DFT results

| Crystal | Space group | Case | Functional | Remark | Result | lab value |
|---|---|---|---|---|---|---|
| ordered Hf₀.₅Ti₀.₅CoB₃ | C2/m | 2/2 superlattice | hybrid DFT (HSE06) | - | density of states within about 0.4 eV of the Fermi level 0.131 states/eV per atom | - |
| TaCoNiAl | R-3m | 2 + 2 superlattice | EAM (force field) | - | volume 13.7 Å³/atom | - |
| AlLaMgY | P4mm | - | DFT (PBEsol) | - | density of states within about 0.4 eV of the Fermi level 0.780 states/eV per atom | - |
| Co₂MgNb | Fm-3m | - | hybrid DFT (HSE06) | - | calculated band gap 0.00 eV | - |
| 2H-zinc sulfide | - | - | BLYP+U | - | bulk modulus 60 GPa | bulk modulus = 76 GPa (single crystal) |
| Fe2NiAl | F-43m | - | DFT (LDA) | - | magnetic moment 1.13 μB/atom | saturation moment per atom = 1.115 μB (inverse Heusler, Hg2CuTi type, SQUID magnetometry) |
| CuFe₃Sb₄Te₄ | Pm | - | HISS | not the ground state | magnetic moment 0.75 μB/atom | - |
| InOPZn | Pmc2₁ | - | DFT (PBEsol) | - | volume 17.6 Å³/atom | - |
| cobalt distannide | I4/mcm | - | hybrid DFT (HSE06) | - | formation energy 0.17 eV/atom | - |
| silver(II) oxide | C2/m | - | TASK | - | density of states within about 0.4 eV of the Fermi level 0.374 states/eV per atom | - |
| ordered Cs₀.₅Rb₀.₅MgSb | P4mm | - | DFT (PBEsol) | - | formation energy -0.60 eV/atom | - |
| Ca2SnPbAsP | Pm | 2 + 2 superlattice | DFT (r2SCAN) | - | formation energy -0.84 eV/atom | - |
| NiAs-type IrSn | - | - | DFT (PBEsol) | - | formation energy -0.22 eV/atom | - |
| Ba₂BrCINP | Cm | 1/1 superlattice | PET-OMat-S (machine-learned potential) | - | elastic Debye temperature 136.7 K | - |
| C₄HfNbSi₂ | Pm | 2/2 superlattice | DFT (r2SCAN) | - | density of states within about 0.4 eV of the Fermi level 0.259 states/eV per atom | - |
| AsB₂P | P-4m2 | 3/3 superlattice | DD-PBE0 | - | median energy of the optical transitions 6.621 eV | - |